Calculated properties

[PBEsol] cubic perovskite lanthanum chromite (remark: not the ground state): density = 6.955 g/cm³, mean distance to the nearest neighbour = 2.084 Å, lattice constant a = 3.849 Å, mean distance from the Cr site to its 6 nearest neighbours = 1.925 Å; vs lab value: a = 3.9 Å (diffraction); LaCrO3 (Pnma): density 6770 kg/m³ (298 K, theoretical density from lattice constants)